1. monoclinic As₂Sb₂Se₃Te₃ (P2/m): HSE06+D3(BJ) computed band gap 0.41 eV
2. monoclinic YAlCl₆ (yttrium aluminum chloride) (C2): B3LYP computed band gap 6.25 eV
3. ZrTaW2C4 (C2/m), at 1.5 GPa: M11-L computed band gap 0.00 eV
4. triclinic C₁₂H₄P₂Se₂ (P-1): HSE06+D3(BJ) computed band gap 1.19 eV
5. NbAg2 (P6/mmm), +2.25% shear strain between [0001] and [1-100]: HSE06 hybrid DFT computed band gap 0.00 eV
6. FeCo4Cu3 (Pmmm), +2% biaxial strain in the (100) plane: r2SCAN-L computed band gap 0.00 eV
7. Cs2MgGeS4 (I-42m): B1WC computed band gap 3.96 eV
8. trigonal KYNiCl₆ (potassium yttrium nickel chloride) (P312): r2SCANh computed band gap 4.18 eV
9. hexagonal NbS (niobium sulfide) (P-6m2), uniaxially strained by +1.5% along [1-100], zero transverse strain: HSE06 hybrid DFT computed band gap 0.00 eV
10. hexagonal NiAuPd₃In intermetallic (P-6m2): WC computed band gap 0.00 eV
11. rhombohedral Zr₂AuGa₃ intermetallic (R-3m), biaxial ε∥ = +2.4%, (11-20) plane: HSE06 hybrid DFT computed band gap 0.00 eV
12. tetragonal BaPbUCoO₆ (I-4m2): TM computed band gap 0.68 eV
13. BaCa4Bi2O2 (Pmm2): HLE17 computed band gap 0.67 eV
14. rhombohedral W₇Co₆ intermetallic (R-3m): r2SCAN+SOC computed band gap 0.00 eV
15. tetragonal MnPd₅Si (manganese palladium silicide) (P4/mmm), biaxial ε∥ = +3.6%, (001) plane: PBEsol+DMFT computed band gap 0.00 eV
16. monoclinic C₆H₁₆I₂N₂Pd (C2/c), at p = 4 GPa: vdW-DF-cx computed band gap 1.58 eV
17. orthorhombic BaNb₂O₆ (barium niobium oxide) (Pmma), biaxial ε∥ = +2.4%, (001) plane: DFT-LDA computed band gap 1.79 eV [expt.: unstrained BaNb2O6 (C2221): band gap = 3.77 eV (powder, diffuse reflectance)]
18. monoclinic Ba₄Au₂SbP (P2/m), at the lattice parameters of Ba₄Au₂AsP: PBE0-1/3 (remark: doubtful) computed band gap 1.47 eV
19. hexagonal La₂Pt₈NiPd intermetallic (P6/mmm): HSEsol computed band gap 0.00 eV
20. rhombohedral Gd₂Rh₃Al intermetallic (R-3m), at p = 2.5 GPa: r2SCAN meta-GGA computed band gap 0.00 eV
21. tetragonal CoNi₂In₃ intermetallic (P4/mmm): OFR2 computed band gap 0.00 eV
22. Au2SnBi (P3m1): HSE06 hybrid DFT computed band gap 0.00 eV
23. trigonal VPt₂SSe₅ (P3m1): HSE12 computed band gap 0.00 eV
24. orthorhombic SrSc₂S₃O (Cmc2₁), biaxial ε∥ = +2.25%, (001) plane: optB88-vdW computed band gap 1.19 eV
25. tetragonal GeBr₄ (I-42m), at p = 6 GPa: RS-DDH computed band gap 4.09 eV
26. rhombohedral GaSCl (R3m), at the lattice parameters of AlSCl: M06-HF computed band gap 9.82 eV
27. hexagonal CrN (chromium nitride) (P6₃/mmc): GGA-PBEsol computed band gap 0.00 eV
28. trigonal V₂WN₃ (vanadium tungsten nitride) (P3), +2% equibiaxial strain in (0001), other strain components zero: LAK computed band gap 0.00 eV
29. Sc2IrNi2Pt (P1): BEEF-vdW computed band gap 0.00 eV
30. cubic NpNi₂ intermetallic (Fd-3m): HSE06 hybrid DFT computed band gap 0.00 eV
31. monoclinic Sn₂Ge₂SeTe₃ (Pm), -1.6% axial strain in the [010] direction: r2SCAN0 computed band gap 1.47 eV
32. A15 V₃Ge, shear strain of +2.25% between the [001] and [110] directions: HSE12 computed band gap 0.00 eV [expt.: unstrained V3Ge (Pm-3n): band gap = 0 eV (a metal, no gap)]